Computed values

[r²SCAN] NiSi2Zr2 (space group P4/mbm, tetragonal): formation energy from the elements = -0.84 eV per atom
[GGA-PBEsol] BeCdS4Zn2 (space group Amm2, orthorhombic): formation energy from the elements = -0.78 eV per atom
[r2SCAN+D3(BJ)] ISbTe (space group P3m1, trigonal): formation energy from the elements = -0.38 eV per atom; vs measured: ISbTe (C2/m): formation enthalpy -55.9 kJ/mol (at 298 K, by electromotive force measurements)
[GGA-PBEsol] BaLaNi2Sb2 (space group P-3m1, trigonal): formation energy from the elements = -0.77 eV per atom